We ran hybrid DFT (HSE06) on Ga$_3$Hf$_2$W in #166 (on the lattice of Hf2WAl3) and found that its computed E$_g$ is 0.0 eV.
We ran hybrid DFT (HSE06) on PbS$_4$Sr$_3$ in #47 and found that its computed E$_g$ is 2.9 eV.
When CrRh$_4$ in #87 is calculated with DFT (r2SCAN), the computed E$_g$ is 0.0 eV.
When HfSe$_8$Ti$_3$ in #1 is calculated with hybrid DFT (HSE06), the computed E$_g$ is 0.6 eV.
We ran BLYP+D3 on ZnInPTe in R3m and found that its computed E$_g$ is 0.5 eV.
We ran HISS on C$_2$NbTa$_2$W in #6 and found that its computed E$_g$ is 0.0 eV.
When TiPt2Se5Te in Cm is calculated with HSE06+D3(BJ), the computed E$_g$ is 0.6 eV.
We ran hybrid DFT (HSE06) on Ba$_2$LaO$_6$Ru in #2 (remark: not the ground state) and found that its computed E$_g$ is 2.2 eV.
Experiment gives BaZrN2 (P4/nmm) a band gap of 1.97 eV (polycrystal, optical absorption edge). We ran DD-PBE0 on BaZrN2 in P4/nmm and found that its computed E$_g$ is 2.1 eV.
Experimentally, unstrained Ba2O5W (Pnma) has a band gap of 3.9 eV (powder, UV-vis diffuse reflectance). We ran DSH on Ba$_2$O$_5$W in #62 (+3% uniaxial strain along [001]) and found that its computed E$_g$ is 5.5 eV.
When PtV in #65 is calculated with HISS, the computed E$_g$ is 0.0 eV.
We ran DFT (LDA) on AsAuO$_2$ in #11 (+1.6% biaxial strain in the (001) plane, other dimensions held) and found that its computed E$_g$ is 1.3 eV.